Computed values

| Crystal | Space group | System | Theory | Remark | Result | experimental value |
|---|---|---|---|---|---|---|
| Ge1 Si4 Sn1 | Imm2 | -1.5% equibiaxial strain in (001) | PET-OMat-S (machine-learned potential) | - | energy relative to the unstrained structure 4.194 meV/atom; ⟨σ_∥⟩ (tension positive) -1.960 GPa | - |
| rhombohedral Sb2Se3 | R-3m | - | PBEsol+D3(BJ) | - | mean atomic volume 25 Å³ per atom | Sb2Se3 (Pnma): volume 26.92 Å³/atom (diffraction) |
| Al1 As3 Ga2 | I-4m2 | - | GFN1-xTB (tight binding) | - | mean atomic volume 23 Å³ per atom | - |
| Ge1 O8 Si2 Zr1 | P3m1 | - | r2SCAN | - | calculated smallest direct gap 4.803 eV | - |
| Mo1 S1 Te1 | - | two-dimensional structure, uniaxial Δa/a_0 = +2%, with a the shortest lattice vector | PBEsol+D3(BJ) | doubtful | ionization potential 5.9 eV | - |
| Mg3Pb | P63/mmc | - | PBEsol | - | electronic DOS in a window of about ±0.2 eV centered on the Fermi energy 0.437 states/eV per atom | - |
| Al1 As2 B3 P2 | Cm | - | PBEsol | doubtful | θ_D^el 608.3 K | - |
| Mo1 Te2 | - | two-dimensional structure, both in-plane lattice constants changed by +6% | PET-OMat-S (machine-learned potential) | - | energy relative to the unstrained structure 74.24 meV/atom; mean in-plane 2D stress (positive = tensile) 4.664 N/m | - |